Simulation summary

r²SCAN predicts that Rb2Li2TeSe (Imma) (+2% uniaxial strain along [001], other dimensions held) has an energy relative to the unstrained structure of 1.055 meV atom⁻¹ and an applied uniaxial stress (σ > 0 for tension) of 0.546 GPa.

When Mg2FeH6 (Fm-3m) is measured, the bulk modulus is 75.4 GPa (powder, high-pressure synchrotron X-ray diffraction). GGA-PBEsol gives Mg2FeH6 (Fm-3m, #225) (under 20 GPa pressure) a bulk elastic modulus of 157 GPa.

PET-OMat-S (machine-learned potential) gives CdSnSTe (Cm, #8) a formation energy of -0.35 eV atom⁻¹.

r2SCAN+rVV10 gives Ni9Ga2Ge (P-3m1) a net spin moment of 0.19 μB/atom.

GGA-PBEsol gives ScAl2 (P6/mmm, #191) (remark: without LO-TO splitting) an ω_max(Γ) of 384 cm-1.

r2SCAN+D3(BJ) gives Ga4Te3Se (Pm, #6) a formation energy of -0.48 eV atom⁻¹.

In experiments on MgSiO3 (enstatite, Pbca) at ambient pressure, the band gap is 8.8 eV (300 K, normal-incidence specular reflectance). DFT-LDA gives LiNbO3-type MgSiO3 (under 1.5 GPa pressure) a calculated direct gap Eg,dir of 5.749 eV.

OFR2 gives Ti2VAu (P42/mmc, #131) a N(E) within ~0.2 eV of EF of 0.786 states/eV per atom.